First-principles data

With PBEsol, we obtain for WMo [Imma] (+1.2% uniaxial strain along [010]) an a-axis length of 3.137 angstrom, a b of 4.500 angstrom, a unit-cell edge length c of 8.844 angstrom, a density ρ of 14.88 g cm⁻³, a mean NN distance of 2.710 angstrom and a d_min(W–first shell) of 2.710 angstrom. Calculations on CoAgCu [P3m1] with AM05 yield a density of electronic states g(E) within roughly 0.4 eV on either side of the Fermi level of 0.869 states/eV per atom and a maximum local spin moment of 1.618 μB. Calculations on ordered GaTe₀.₅S₀.₅ [P6̄m2] (+1.5% biaxial strain parallel to (0001)) with MACE-MPA-0+D3(BJ) (machine-learned potential) (remark: without LO-TO splitting) yield a highest Γ-point phonon frequency of 281 cm^-1. Calculations on BaBi₂Mn₂O₈ [R3̄] with r²SCAN yield a theoretical gap between occupied and unoccupied bands at the sampled k-points (may overestimate the band gap, reported as 0 below 0.1 eV) of 1.20 eV. Calculations on LaTiAl2O6 [P4/nbm] with r²SCAN yield a theoretical electronic band gap of 0.80 eV. With PBE, we obtain for Y₃CoB₇ [Cmcm] an a-axis length of 3.402 angstrom, a b of 15.73 angstrom and a unit-cell edge length c of 9.327 angstrom. With PBEsol, we obtain for ordered Ge₀.₂₅Si₀.₇₅ [P4̄m2] a theoretical lowest direct bandgap of 0.521 eV. Measurements on CsPbBr1.5Cl1.5 (alloy, Pnma) at ambient pressure find a band gap of 2.6 eV (diffuse reflectance). Calculations on Cs₂Pb₂Cl₃Br₃ [P4mm] (1 GPa) with HSE06@PBE yield a theoretical lowest direct bandgap of 2.612 eV. Calculations on AlGa₄P₃As₂ [R3m] with PBEsol yield a formation energy from the elements of -0.39 eV per atom. With rVV10, we obtain for CrPtS4 [P2/m] (+1% biaxial strain in the (100) plane) a magnetic moment of 0.41 μB per atom. With PBEsol, we obtain for Nb6CP5 [P2/m] a mean P-site bond distance (CN = 6) of 2.539 angstrom. In the lab, unstrained V3Sn (A15, Pm-3n) shows a band gap of 0 eV (a metal, no gap). Calculations on A15 V₃Sn [Pm3̄n] (under biaxial strain of +1.5% in the (001) plane, other dimensions fixed) with BLYP yield a theoretical electronic band gap of 0.00 eV. Calculations on Ti₂TaVSi₄ [Pmmm] with revTPSS yield a formation energy from the elements of -0.52 eV per atom. In the lab, unstrained Y2O3 (cubic, Ia-3) shows a band gap of 5.6 eV. Calculations on A-type yttrium oxide [P3̄m1] (+1% biaxial strain parallel to (112̄0)) with PBE0@PBE yield a theoretical lowest direct bandgap of 6.985 eV. Calculations on ordered Cd₀.₂₅Zn₀.₇₅O [Cm] (+2% strain along [100], no Poisson relaxation) with GLLB-SC yield an electron band mass of 0.19 m_e. Calculations on RbKCa₂F₆ [Fm3̄m] with PBE yield an electron band mass of 0.54 m_e.